- CaGa2GeO6 in R-3, at 3 GPa: r2SCAN lattice constant a 5.006 Å, unit cell dimension c 16.30 Å, density ρ 4.903 g cm⁻³, average nearest-neighbor distance 1.955 Å, average Ge-site bond length (6 nearest neighbors) 1.907 Å
- WMoO6, sheet, -1.2% uniaxial strain along a shortest lattice vector: PBEsol calculated band gap 1.31 eV
- LiTaO3 in R-3c, at 16 GPa: PBEsol relative volume change -7.869 %
- GeSi₅C₆ in No. 156, ε_biax = -3% in the (0001) plane: SevenNet-l3i5 (machine-learned potential) average volume per atom 10.3 A^3/atom
- Al4PAs2Sb in Amm2: PET-OMat-S (machine-learned potential) average volume per atom 24.4 A^3/atom
- dinickel orthosilicate in No. 227, ferromagnetic (001) sheets with alternating magnetization: PBE largest on-site spin moment 1.584 μB, total energy minus that of the run with ferromagnetic starting moments 16.56 meV per Ni atom; vs lab value: Ni2SiO4 (Pnma): ordered moment = 2.03 μB (for Ni, 2 K, neutron powder diffraction)
- Hf₂TiVS₈ in No. 6: PBE mean distance between the S site and its first-shell neighbors 2.438 Å
- BaGaBO₃H₂ in No. 176: SevenNet-l3i5+D3(BJ) (machine-learned potential) elastic stiffness c44 30.21 GPa, νH 0.352, polycrystalline longitudinal elastic wave velocity vl 4.799 km s⁻¹, polycrystalline transverse sound velocity 2.293 km s⁻¹, Debye temperature (elastic) 332.9 K
- beta-dilithium sulfate in No. 14, uniaxial strain ∥ [010]: -2.25%: PBEsol E(ε) − E(0) 0.993 meV/atom, longitudinal stress in uniaxial tension (+) or compression (−) -1.160 GPa
- Fe₂Co₃Pt₃ in No. 115, ε_biax = +0.8% in the (001) plane: AM05 density of electronic states g(E) within roughly 0.2 eV on either side of the Fermi level 0.861 states/eV per atom, spin polarization near the Fermi level -42.22 %, largest on-site spin moment 2.927 μB, E(ε) − E(0) 1.477 meV/atom, average in-plane stress (tensile positive) 2.293 GPa
- Sr₂IrNiO₆ in No. 87, at a pressure of 16 GPa: optB88-vdW DOS(EF) 0.593 states/eV per atom, spin polarization near the Fermi level 4.52 %, largest on-site spin moment 1.235 μB
- IrNiGeSi in No. 31: PET-OMat-S (machine-learned potential) (remark: without LO-TO splitting) highest phonon wavenumber at q = 0 (without LO–TO splitting) 428 cm⁻¹
- ordered Ta₀.₅Nb₀.₅Co₃ in No. 123, at a pressure of 8 GPa: PBE relative volume change -3.030 %
- iron diantimonide in No. 58, using the RuSb₂ cell parameters: PBE density of electronic states g(E) within roughly 0.2 eV on either side of the Fermi level 0.932 states/eV per atom, spin polarization near the Fermi level -65.24 %, largest on-site spin moment 1.005 μB
- ScSbSe2Te in R3m, +1.5% uniaxial strain along [1-100]: LDA hole eff. mass (directional harmonic avg.) 0.382 m0, E(ε) − E(0) 1.304 meV/atom, longitudinal stress in uniaxial tension (+) or compression (−) 1.080 GPa
- CrReS₆ in No. 83, at a pressure of 10 GPa: PBEsol relative volume change -6.762 %